Simulation summary

Crystal & Space group & System & lab value & Theory & Remark & Result \\
\hline
dicesium trisulfide (Cs$_2$S$_3$) & Cmc2$_1$, orthorhombic & - & volume 34.21 Å³/atom (diffraction) & PBE & - & volume 36.9 Å³ per atom \\
CrMo$_2$TiB$_4$ & Amm2, orthorhombic & -2% isotropic strain within the (100) plane & - & PBE & - & volume 9.6 Å³ per atom \\
ZnCdSeTe & Pmm2, orthorhombic & -2% isotropic strain within the (001) plane & - & PET-MAD-S 1.6 (machine-learned potential) & - & energy relative to the unstrained cell 3.928 meV/atom; mean in-plane stress, positive in tension -1.131 GPa \\
CaZn2Sb2 & P-3m1 & - & - & PET-MAD-S 1.6 (machine-learned potential) & - & formation energy -0.58 eV per atom \\
lanthanum scandate (LaScO$_3$) & P3m1, trigonal & - & - & PBE & - & lowest optical phonon at the zone centre (negative if imaginary) 127.1 cm⁻¹ \\
MoTiCaO$_6$ & P312, trigonal & +2% [0001] uniaxial strain & - & r²SCAN & - & lattice constant a 5.108 Å; lattice constant c 5.100 Å; density 4.033 g/cm³; mean distance to the nearest neighbour 1.975 Å; shortest distance from Mo to its first shell of neighbours 1.916 Å; longest distance from Mo to its first shell of neighbours 1.916 Å \\
TiWO$_4$ & Cmmm, orthorhombic & - & - & PET-OMat-S (machine-learned potential) & doubtful: it relaxed to a cell whose proportions differ from the given one's by over 8%; without LO-TO splitting & highest zone-center phonon frequency 739 cm⁻¹ \\
Pd$_4$SrBaSb$_4$ & C2/m, monoclinic & - & - & PBEsol & doubtful: it includes the strain energy of another functional's geometry & formation energy -0.78 eV per atom \\
tetragonal barium titanate & P4mm, tetragonal & - & formation enthalpy -3.4405 eV/atom (298 K) & PBEsol & - & formation energy -3.19 eV per atom \\
gadolinium hexaboride (GdB$_6$) & Pm$\bar{3}$m, cubic & - & - & PBEsol & - & formation energy -0.46 eV per atom \\
Cs2Zn2Sb2SeS5 & Cm & - & - & LDA & doubtful & mean electron effective mass 0.25 electron masses \\
In$_4$PAs$_2$Sb & Amm2, orthorhombic & - & - & HSE06 & doubtful: the step to a band edge, which was taken from another method's bands, may not hold here & calculated band gap 0.00 eV \\
AlGaInP$_3$ & P3m1, trigonal & - & - & PBEsol & - & calculated band gap 1.08 eV \\
TaMn3Zn4 & Cmmm & - & - & PBE & - & density of states within about 0.2 eV of the Fermi level 0.631 states/eV per atom; spin polarisation near the Fermi level -14.28 %; largest spin moment on one atom 2.945 μB \\
SiC & P-6m2 & - & SiC (phase not stated): electron mass 0.6 m_e & LDA & - & mean electron effective mass 0.33 electron masses \\
GaSc$_2$N$_3$ & P3m1, trigonal & - & - & SevenNet-l3i5 (machine-learned potential) & - & formation energy -1.24 eV per atom \\